Within PBEsol, Li2CaOS (P4/mmm) is found to have a calculated minimum vertical band gap of 2.865 eV.
Within HSE06, CoPS4 (C2/m) is found to have a calculated minimum vertical band gap of 1.637 eV.
Within AM05, CsRbLi2Te2 (P4mm) is found to have a calculated minimum vertical band gap of 2.433 eV.
Measurements on InSe (rhombohedral, R3m) find a smallest direct gap of 1.35 eV. InSe (C2/m) was studied in Hartree-Fock, where its calculated minimum vertical band gap equals 7.596 eV.
Li4AgCl5 (R3m) (-2% [1-100] uniaxial strain) was studied in optB88-vdW, where its calculated minimum vertical band gap equals 2.714 eV.
Within B1WC, PbZnSe2 (R3m) is found to have a calculated minimum vertical band gap of 1.854 eV.
Within HSE06, CuGa3P2S2 (P-4m2) is found to have a calculated minimum vertical band gap of 1.853 eV and a harmonic mean of the directional hole effective masses of 0.397 m_e.
In the lab, SrZnO2 (Pnma) shows a band gap of 3.95 eV (nanostructure, optical absorption edge). Within DD-RSH-CAM, SrZnO2 (Cmcm) (keeping the BaZnO2 lattice) is found to have a calculated minimum vertical band gap of 4.380 eV.
K2TeBr6 (I4/m) was studied in PBEsol, where its calculated minimum vertical band gap equals 2.333 eV.
Within AM05, MgAs2 (I4122) (at a pressure of 3 GPa) is found to have a calculated minimum vertical band gap of 1.010 eV.
Within HSE06, AgCd2GaTe4 (I-42m) ((001) in-plane biaxial strain of +1%, no out-of-plane cell relaxation) is found to have a calculated minimum vertical band gap of 1.268 eV, an energy difference ΔE with respect to the unstrained lattice of 1.811 meV atom⁻¹ and an average in-plane normal stress (+ tensile, − compressive) of 0.853 GPa.
Experiment gives unstrained ZrS3 (ZrSe3 type, P21/m) a smallest direct gap of 2.57 eV (single crystal, E perpendicular to b, optical absorption). ZrS3 (P21/m) (+1.5% [100] uniaxial strain) was studied in LDA, where its calculated minimum vertical band gap equals 1.050 eV.